{"compound": "S₃TeW₂", "system": "Nb atom occupying a W lattice site (Nb_W) (next to 5 S and 1 Te) in a sheet, on 1 of 12 sublattice sites", "method": "r²SCAN", "lattice parameter a [Å]": 3.294, "unit-cell parameter b [Å]": 5.672, "vertical height h between the lowest and highest atoms [Å]": 3.501, "doped-site bond distance d_avg, averaged over the 6 nearest neighbours [Å]": 2.520, "relative change in area per atom [%]": 1.439}
{"compound": "tetragonal RhRu₄Sc₅ (101) surface", "space_group": "P4/mmm", "system": "t_film = 9.3 Å", "method": "optB86b-vdW", "remark": "doubtful: it includes the strain energy of another functional's geometry", "E_surf [J/m^2]": 2.5}
{"compound": "rhombohedral Bi₂Cs₃CuRb₂", "space_group": "R3̄m", "method": "PET-OMat-S (machine-learned potential)", "incompressibility [GPa]": 11}
{"compound": "Mn₂TaTi₃", "system": "(101) film, ~11 Å thick, indexed on the ordered crystal's axes, outermost Mn replaced by Cu", "method": "HSE", "calculated Eg [eV]": 0.0}
{"compound": "tetragonal Ga₄GeSb₂Te", "space_group": "I4̄2m", "system": "Cd atom occupying a Ga lattice site (Cd_Ga), on 1 of 16 sublattice sites", "method": "HSE", "remark": "doubtful: it includes the strain energy of another functional's geometry", "ΔE_sub [eV]": 0.9}
{"compound": "tetragonal GdRu₄Sn₆ (100) surface", "space_group": "I4̄2m", "system": "t_film = 10.2 Å", "method": "HISS", "remark": "doubtful: it includes the strain energy of another functional's geometry", "E_surf [J/m^2]": 1.7}
{"compound": "rhombohedral lanthanum aluminium oxide", "system": "In atom occupying an Al lattice site (In_Al), on 1 of 8 sublattice sites", "method": "revPBE0", "calculated largest eigenvalue gap in the neighborhood of the Fermi level [eV]": 6.515, "calculated occupied-unoccupied gap [eV]": 6.515, "measured": "undoped LaAlO3 (R-3c): band gap 5.6 eV (single crystal, optical measurement)"}
{"compound": "rhombohedral CaP₂Zr (112̄0) surface", "space_group": "R3m", "system": "t_film = 5.7 Å", "method": "r²SCAN+SOC", "IP [eV]": 4.0}